DFT results

Q: What does r²SCAN give for Cd5Hg3S8 (P3m1) (-0.8% biaxial strain in the (11-20) plane)?
A: The atomic volume is 25.6 Å3/atom.

Q: What does r²SCAN give for monoclinic Pb$_3$CdSeTe$_3$ (Cm) (at 2 GPa)?
A: The atomic volume is 30.6 Å3/atom.

Q: What does GGA-PBEsol give for monoclinic Co$_2$Pd$_8$Ga (C2/m)?
A: The atomic volume is 13.9 Å3/atom.

Task: estimate the GGA-PBEsol result for tetragonal Mo$_2$VSi$_2$ (P4/mbm) (+1.2% biaxial strain in the (001) plane).
Answer: atomic volume 13.9 Å3/atom

Q: What does GGA-PBEsol give for orthorhombic ordered Cs$_{0.75}$Na$_{0.25}$Te (Immm)?
A: The atomic volume is 47.0 Å3/atom.

Task: estimate the GGA-PBEsol result for orthorhombic Co$_3$Pd$_2$Ni (Imma) (remark: doubtful: it relaxed to a cell whose proportions differ from the given one's by over 8%).
Answer: atomic volume 12.0 Å3/atom

Task: estimate the r2SCAN+D3(BJ) result for monoclinic C$_{18}$H$_8$N$_4$O$_2$ (C2/m) (at 1 GPa).
Answer: atomic volume 9.1 Å3/atom
In experiments on C18H8N4O2 (C2/m) at ambient pressure, the volume is 10.04 Å³/atom (296 K, diffraction).

Q: What does HSE give for orthorhombic Ti$_2$Co$_3$NiSi$_4$ (C222)?
A: The atomic volume is 12.4 Å3/atom.

Q: What does PET-OMat-S (machine-learned potential) give for tetragonal triiron boride (Fe$_3$B) (I-42m) (-1.2% biaxial strain in the (100) plane)?
A: The atomic volume is 9.5 Å3/atom.

Q: What does HSE give for WGe2 (I4/mmm) (+2.4% biaxial strain in the (110) plane)?
A: The atomic volume is 15.5 Å3/atom.

Task: estimate the MACE-MPA-0 (machine-learned potential) result for Ba2Si3O8 (C2/m).
Answer: atomic volume 14.2 Å3/atom
Experimentally, Ba2Si3O8 (P21) has a volume of 15.67 Å³/atom (diffraction).

Q: What does r²SCAN give for Zr3Ti3Ga2 (P-6m2)?
A: The atomic volume is 18.5 Å3/atom.